Simulation summary

| formula | symmetry | system | theory | calculated E$_{gap}$ [eV] | lab value |
|---|---|---|---|---|---|
| InGaN$_2$ | P3m1 | (11$\bar{2}$0) surface, 5.0 Å thick layer | HSE06@PBE | 1.62 | In0.5Ga0.5N (alloy, wurtzite, P63mc): band gap 1.75 eV (film, 295 K, optical absorption) |
| BaCdPF | P4/nmm | (100) surface, 10.9 Å film | DFT-HSE06 | 1.66 | - |
| LaY3Al4O12 | Im-3m | - | PBE0+D3(BJ) | 5.21 | - |
| TaVO$_5$ | Pmn2$_1$ | - | HSEsol | 3.16 | - |